Simulation summary

Formula; Space group; Case; Functional; Remark; Highest Γ-point phonon frequency [cm⁻¹]; measured
NO2; P-1; at 2 GPa; SevenNet-l3i5+D3(BJ) (machine-learned potential); without LO-TO splitting; 1836; NO2 (Im-3) at ambient pressure: highest zone-centre phonon = 1724 cm⁻¹ (Raman)